First-principles data

At the LDA level, Fe2Co4ZnSi (space group P4/nmm, tetragonal) (SL with (m, n) = (2, 2)) shows an E_MCA/V (easy axis positive) of 0.078 MJ/m³, an atomic orbital magnetic moment (most magnetic element) of 0.053 Bohr magnetons, a Voigt-Reuss-Hill Poisson ratio ν_VRH of 0.319, a longitudinal wave speed c_L in a polycrystal of 6.579 km/s, a polycrystalline shear wave velocity of 3.392 km/s and a Debye temperature derived from elastic moduli of 516.7 K.
According to MACE-MPA-0+D3(BJ) (machine-learned potential), delafossite CuAlO2 (space group R-3m) has a formation energy from the elements of -2.23 eV/atom.
According to PBEsol, MgIr2CoC (space group P4/mmm, tetragonal) (remark: doubtful) has a magnetic moment of 0.07 μB per atom.
According to r2SCAN, VMoGe4 (space group Cmme, orthorhombic) (SL with (m, n) = (2, 2)) has a formation energy from the elements of -0.09 eV/atom.
At the HSE06 level, wurtzite magnesium sulfide (space group P6_3mc, hexagonal) shows a theoretical VBM–CBM gap of 4.54 eV.
At the RPA@r²SCAN level, cubic perovskite CaNbO3 (space group Pm-3m, cubic) shows a formation energy from the elements of -2.88 eV/atom.
According to HISS, FeReAu2Ga4 (space group Pmm2, orthorhombic) (SL with (m, n) = (1, 1)) has an electronic DOS in a window of about ±0.4 eV centered on the Fermi energy of 0.262 states/eV per atom, a spin polarization near E_F of 7.16 % and a maximum site-projected spin moment of 2.639 Bohr magnetons.
At the HSE06 level, Mg2RuAg (space group P4/mmm, tetragonal) shows a formation energy from the elements of -0.08 eV/atom.
According to PBEsol, Cu4Ge2Se3S3 (space group Pmm2, orthorhombic) (SL with (m, n) = (2, 2)) has an electronic DOS in a window of about ±0.4 eV centered on the Fermi energy of 0.174 states/eV per atom.
According to HSE06, Mn2CoNiSi2 (space group P2_1/c, monoclinic) (SL with (m, n) = (2, 2)) has a theoretical VBM–CBM gap of 0.00 eV.
According to PET-OMat-S (machine-learned potential), TaTiSi4 (space group P2/c, monoclinic) (SL with (m, n) = (2, 2)) has a cell volume per atom of 14.4 Å³/atom.
At the LDA level, MgCu2SnSe4 (space group P-42m, tetragonal) shows a formation energy from the elements of -0.49 eV/atom.
At the BEEF-vdW level, CrCo2In (space group Fm-3m, cubic) shows a cell volume per atom of 13.5 Å³/atom.
According to r²SCAN+rVV10, copper indium telluride (space group Pmn2_1, orthorhombic) has a formation energy from the elements of -0.28 eV/atom. In experiments on CuInTe2 (I-42d), the formation enthalpy is -107.1 kJ/mol, or -0.2775 eV/atom.
At the r²SCAN-L level, Ti2Ge (space group I4/mcm, tetragonal) (remark: doubtful: the average over energy may be far from the value at the Fermi level itself, and can even change the other way) shows an electronic DOS in a window of about ±0.4 eV centered on the Fermi energy of 0.642 states/eV per atom.
At the PET-OMat-S (machine-learned potential) level, CoFe3PdNi (space group Pm, monoclinic) shows a cell volume per atom of 12.2 Å³/atom.
At the SCAN level, CdSe (space group Fm-3m) shows an electronic DOS in a window of about ±0.4 eV centered on the Fermi energy of 0.280 states/eV per atom.
At the LDA level, MnPd4Cu3 (space group P4/mmm) shows a formation energy from the elements of -0.11 eV/atom.
At the MACE-MPA-0 (machine-learned potential) level, CoIr2Si2 (space group P-3m1, trigonal) shows a cell volume per atom of 13.6 Å³/atom.
At the PBEsol level, kotulskite (PdTe) (space group P63/mmc) shows a cell volume per atom of 21.0 Å³/atom. Measurements on it find a volume of 21.17 Å³/atom (diffraction).
According to PBEsol, RbHTe (space group P21/m) has an orientationally averaged effective hole mass (harmonic average) of 0.625 m₀.
According to r2SCAN, MoNi3Pd4 (space group P-4m2, tetragonal) has a theoretical VBM–CBM gap of 0.00 eV.
At the MN15-L level, Zr2Ti2TeSSe6 (space group Pm) (1 + 1 superlattice) shows an electronic DOS in a window of about ±0.4 eV centered on the Fermi energy of 0.320 states/eV per atom.
At the PET-OMat-S (machine-learned potential) level, GdYIn2Al4 (space group P4/mmm, tetragonal) (SL with (m, n) = (1, 1)) shows a C44 of 44.82 GPa, a Voigt-Reuss-Hill Poisson ratio ν_VRH of 0.228, a longitudinal wave speed c_L in a polycrystal of 4.621 km/s, a polycrystalline shear wave velocity of 2.744 km/s and a Debye temperature derived from elastic moduli of 325.6 K.
At the PBEsol level, InGaP2 (space group Cmmm) (1 + 1 superlattice) shows a cell volume per atom of 23.9 Å³/atom.
At the PET-OMAD-S (machine-learned potential) level, MgCdTe2 (space group P4/mmm, tetragonal) shows a formation energy from the elements of -0.54 eV/atom.
According to r²SCAN+rVV10, a nanosheet of Ni3GeTe2 (180°-twisted bilayer, Te-on-Te stacking) has an electronic DOS in a window of about ±0.2 eV centered on the Fermi energy of 0.527 states/eV per atom and an interlayer binding energy of the bilayer of 0.311 J/m².
According to r²SCAN+D3(BJ), HfZrTi2Te8 (space group P2/m, monoclinic) (SL with (m, n) = (1, 1)) has a density ρ of 6.662 g/cm3, an average nearest-neighbor distance of 2.803 angstrom, a length of lattice vector a of 6.722 angstrom, a b of 3.883 angstrom, a unit-cell edge length c of 13.24 angstrom and a conventional unit cell angle β of 90.04 °.
According to PBEsol, CoIrPt2Cu2 (space group C2/m) (1 + 1 superlattice) has a density ρ of 16.15 g/cm3, an average nearest-neighbor distance of 2.595 angstrom, a length of lattice vector a of 11.59 angstrom, a b of 2.668 angstrom, a unit-cell edge length c of 5.204 angstrom and a conventional unit cell angle β of 101.0 °.
According to r2SCAN, CsRbC2N2 (space group Pc, monoclinic) (SL with (m, n) = (2, 2)) has an electron effective mass of 0.79 m₀.
According to r2SCAN, Pt6AlGa (space group Fm-3m, cubic) (SL with (m, n) = (1, 1)) has a formation energy from the elements of -0.59 eV/atom.
According to r2SCAN, BaSrCa4SeTe5 (space group C2/m, monoclinic) (SL with (m, n) = (2, 2)) has a formation energy from the elements of -2.00 eV/atom.